| crystal | symmetry | case | functional | volume per atom [Å3/atom] | experiment |
|---|---|---|---|---|---|
| ZrGeSi | F222 | - | PET-OMat-S (machine-learned potential) | 18 | - |
| cubic SrSnO3 | Pm-3m | at 4 GPa | WC | 13 | SrSnO3 (Pnma) at ambient pressure: volume 13.13 Å³/atom (diffraction) |
| frohbergite (FeTe2) | - | - | GGA-PBEsol | 20 | volume 21.44 Å³/atom (diffraction) |
| thortveitite-type In2Ge2O7 | C2/m | at 5 GPa | PET-OMAD-S (machine-learned potential) | 13 | In2Ge2O7 (C2/m) at ambient pressure: volume 12.54 Å³/atom (diffraction) |
| Ti3VSi8 | #21 | - | GGA-PBEsol | 13 | - |
| NbN | #225 | - | SevenNet-l3i5 (machine-learned potential) | 11 | volume 10.52 Å³/atom (diffraction) |
| BaPtSi3 | #107 | -1% [001] uniaxial strain | GGA-PBEsol | 19 | - |
| B2 CsI | - | - | LAK | 49 | volume 47.62 Å³/atom (diffraction) |
| Co3In2P2 | R-3m | - | GGA-PBEsol | 15 | - |
| ScYAl2O6 | #123 | - | GGA-PBEsol | 10 | - |
| In4Te2SeS | P3m1 | - | vdW-DF-cx | 31 | - |
| ZnSnO2 | #99 | - | rVV10 | 17 | - |